Within GGA-PBE, rhombohedral ordered Hf₀.₄Ti₀.₆N [R3̄m] (+2% biaxial strain in the (0001) plane, other dimensions held) is found to have a density of states within about 0.2 eV of the Fermi level of 0.413 states/eV per atom, an energy relative to the unstrained cell of 15.18 meV/atom and a mean in-plane stress, positive in tension of 11.38 GPa.

rhombohedral LuPb₂TaO₆ [R3] (on the lattice of LaPb2TaO6) was studied in HSEsol, where its calculated band gap equals 3.22 eV.

TaCuS2 [P63mc] (-1.5% biaxial strain in the (0001) plane) was studied in GGA-PBE, where its volume equals 16.1 Å³/atom.

Within GGA-PBE, trigonal GaAl₂ [P3̄m1] (-1.5% uniaxial strain along [0001]) is found to have a volume of 17.0 Å³/atom.

Within GGA-PBE, kesterite copper zinc tin selenide (+1% biaxial strain in the (001) plane) is found to have a lattice constant a of 5.827 Å, a lattice constant c of 11.39 Å, a density of 5.384 g/cm³, a mean distance to the nearest neighbour of 2.475 Å, a shortest distance from Zn to its first shell of neighbours of 2.504 Å and a longest distance from Zn to its first shell of neighbours of 2.504 Å. In the lab, Cu2ZnSnSe4 (tetragonal, I-4) shows a density of 5.671 g/cm³ (single crystal, grown by Bridgman method, X-ray density). In the lab, unstrained Cu2ZnSnSe4 (kesterite, I-4) shows a = 5.677, c = 11.338 Å (X-ray diffraction).

cubic perovskite CsCdBr3 [Pm-3m] was studied in r²SCAN, where its shear modulus (Hill average) equals 14.21 GPa, its Young's modulus (Hill average) equals 36.70 GPa, its elastic constant C11 equals 52.64 GPa, its elastic constant C12 equals 17.66 GPa and its elastic constant C44 equals 12.36 GPa. In the lab, CsCdBr3 (P63/mmc) shows a shear modulus of 4.5 GPa (G44 = G55, approximate).

orthorhombic ordered W₀.₆Mo₀.₄N [Amm2] (-0.8% biaxial strain in the (100) plane) was studied in GGA-PBEsol, where its density of states within about 0.2 eV of the Fermi level equals 0.504 states/eV per atom and its mean in-plane stress, positive in tension equals -5.842 GPa.

Within r²SCAN, tetragonal PbAl₂TiO₆ [P4/mmm] (on the lattice of PbAl2HfO6) is found to have a calculated band gap of 0.64 eV.

Within r²SCAN, tetragonal V₈CN [P4/mmm] is found to have a calculated band gap of 0.00 eV.

trigonal NbWSe₃Te [P3m1] (-1% uniaxial strain along [1-100]) was studied in rev-vdW-DF2, where its density of states within about 0.2 eV of the Fermi level equals 0.546 states/eV per atom, its energy relative to the unstrained cell equals 1.050 meV/atom and its uniaxial stress, positive in tension equals -1.417 GPa.

GeSi7 [P-43m] was studied in PET-OMAD-S (machine-learned potential), where its volume equals 20.3 Å³/atom.

γ-silver monoiodide was studied in GGA-PBE, where its formation energy equals -0.37 eV/atom. Measurements on AgI (F-43m) find a formation enthalpy of -14.91 kcal/mol (zinc blende (γ)).

fcc nickel was studied in rSCAN, where its density of states within about 0.2 eV of the Fermi level equals 1.276 states/eV per atom, its mean Fermi velocity equals 3.443 10⁵ m/s, its spin polarisation near the Fermi level equals -77.35 % and its largest spin moment on one atom equals 0.822 μB. In the lab, it shows an ordered moment of 0.62 μB (for Ni, neutron scattering).

monoclinic Co₂PtNiSi₄ [Pm] (+2.4% uniaxial strain along [010], other dimensions held) was studied in r²SCAN, where its density of states within about 0.2 eV of the Fermi level equals 0.175 states/eV per atom, its energy relative to the unstrained cell equals 5.662 meV/atom and its uniaxial stress, positive in tension equals 6.326 GPa.

Within rev-vdW-DF2, tetragonal Cd₂CuO₂Cl₂ [I4/mmm] is found to have a volume of 15.3 Å³/atom.

hexagonal TaWSe₄ [P6̄m2] was studied in rev-vdW-DF2, where its volume equals 21.3 Å³/atom.

Within GGA-PBEsol, hexagonal V₆As₅P [P6̄2m] (at 3 GPa) is found to have a volume of 14.1 Å³/atom.

orthorhombic ordered Mg₀.₅Zn₀.₅O [Pmn2₁] was studied in GGA-PBEsol, where its bulk modulus equals 120 GPa.

Within vdW-DF-cx, monoclinic CoAgP₄ [P2₁/c] is found to have a formation energy of -0.14 eV/atom.

trigonal ordered Sn₀.₂₅Ge₀.₇₅ [P3m1] (+1.6% biaxial strain in the (0001) plane, other dimensions held) was studied in GGA-PBEsol, where its density of states within about 0.2 eV of the Fermi level equals 0.089 states/eV per atom, its energy relative to the unstrained cell equals 5.589 meV/atom and its mean in-plane stress, positive in tension equals 2.211 GPa.

Within HSE03, monoclinic Zr₄Cr₃N₇ [C2/m] is found to have a largest spin moment on one atom of 3.299 μB.

Within PET-OMat-S (machine-learned potential), Fe2InO4 [R-3m] is found to have a volume of 12.5 Å³/atom.

cubic Sr₂ZnMoO₆ (-2% biaxial strain in the (110) plane) was studied in PET-MAD-S 1.6 (machine-learned potential), where its energy relative to the unstrained cell equals 8.795 meV/atom and its mean in-plane stress, positive in tension equals -5.843 GPa.

Within WC, rock-salt lanthanum monosulphide (at 1.5 GPa) is found to have a density of states within about 0.2 eV of the Fermi level of 0.538 states/eV per atom and a mean Fermi velocity of 7.305 10⁵ m/s.